Simulation summary

We ran PBEsol on ordered GaAs0.75Sb0.25 in #25 and found that its average volume per atom is 24.1 Å³/atom.

When magnesium cadmium telluride (MgCd2Te3) in #8 is calculated with PBEsol (remark: doubtful: it relaxed to a cell whose proportions differ from the given one's by over 8%), the average volume per atom is 33.9 Å³/atom.

When iron bismuth iodide (FeBiI) in #31 is calculated with PBEsol, the average volume per atom is 23.7 Å³/atom.

When Ag2IBr in P4/mmm is calculated with AM05, the average volume per atom is 25.4 Å³/atom.

When BrCsI5RbSi in #44 is calculated with PET-OMat-S+D3(BJ) (machine-learned potential), the average volume per atom is 39.0 Å³/atom.

We ran PBE+D3(BJ) on MoReS2Se2 in #8 and found that its average volume per atom is 18.1 Å³/atom.

When cadmium oxide (CdO) in #225 is calculated with LDA, the average volume per atom is 12.6 Å³/atom. Experimentally, it has a volume of 12.95 Å³/atom (diffraction).

When SrZn2Cu3 in P6/mmm is calculated with PBEsol, the average volume per atom is 16.3 Å³/atom.

We ran r²SCAN on Ge2Si2TiZr in #5 and found that its average volume per atom is 16.2 Å³/atom.

When cadmium tin sulfide (CdSnS2) in #160 is calculated with rev-vdW-DF2, the average volume per atom is 27.9 Å³/atom.

When ordered AlTe0.5Se0.5 in #187 is calculated with PBE+D3(BJ), the average volume per atom is 27.4 Å³/atom.

When ordered In1.5Ga0.5O3 in #146 is calculated with PET-MAD-S 1.6+D3(BJ) (machine-learned potential), the average volume per atom is 11.8 Å³/atom.

We ran PBEsol on ordered KBr0.5Cl0.5 in #123 and found that its average volume per atom is 28.1 Å³/atom.

We ran PBE on Pb3S2Se3Sn2 in #166 and found that its average volume per atom is 28.0 Å³/atom.

We ran LDA on AlGaP2 in P-4m2 and found that its average volume per atom is 19.9 Å³/atom.

When the Ru-Co-Cu compound RuCoCu2 in #156 is calculated with PET-OMat-S (machine-learned potential), the average volume per atom is 12.3 Å³/atom.

We ran PET-OMat-S (machine-learned potential) on chalcopyrite As2CdGe and found that its average volume per atom is 26.4 Å³/atom.

We ran MACE-MPA-0 (machine-learned potential) on zinc tin oxide (ZnSnO3) in #72 and found that its average volume per atom is 18.3 Å³/atom.

We ran r²SCAN on Rb2Al2As2O7 in Imm2 and found that its average volume per atom is 17.9 Å³/atom.

We ran LDA on ordered Al0.75Ga0.25Sb in #215 and found that its average volume per atom is 28.2 Å³/atom.

When PtCuAl4 in I422 is calculated with EAM (force field), the average volume per atom is 16.2 Å³/atom.

We ran SevenNet-0+D3(BJ) (machine-learned potential) on NaOSY in #156 and found that its average volume per atom is 24.9 Å³/atom.

When cesium strontium bromide (CsSrBr3) in #8 is calculated with rev-vdW-DF2 (remark: doubtful), the average volume per atom is 42.2 Å³/atom.

We ran PBEsol on Fe4TeSeO12 in Cmmm and found that its average volume per atom is 9.5 Å³/atom.

When BaH3NO6Sr in #174 is calculated with MACE-MPA-0 (machine-learned potential), the average volume per atom is 12.8 Å³/atom.

When tantalum oxide (Ta2O5) in #59 is calculated with SevenNet-0 (machine-learned potential), the average volume per atom is 14.2 Å³/atom. When Ta2O5 (Pmmm) is measured, the volume is 12.73 Å³/atom (diffraction).

We ran r²SCAN on monoclinic HfO2 in P21/c and found that its average volume per atom is 11.5 Å³/atom. Experimentally, HfO2 (P21/c) has a volume of 11.53 Å³/atom (diffraction).

When ordered Si1.5Ge0.5C in #156 is calculated with MACE-MPA-0 (machine-learned potential), the average volume per atom is 14.2 Å³/atom.

We ran MACE-MPA-0 (machine-learned potential) on yttrium gallium indium nitride (Y3Ga2InN6) in #8 and found that its average volume per atom is 13.1 Å³/atom.

We ran PBEsol on C3GeSi12 in #6 and found that its average volume per atom is 16.1 Å³/atom.

When zinc-blende AsGa in #216 is calculated with PBE, the average volume per atom is 23.8 Å³/atom. In the lab, it shows a volume of 22.59 Å³/atom (diffraction).

When ordered CdSe0.75S0.25 in #215 is calculated with PBEsol+D3(BJ), the average volume per atom is 26.3 Å³/atom.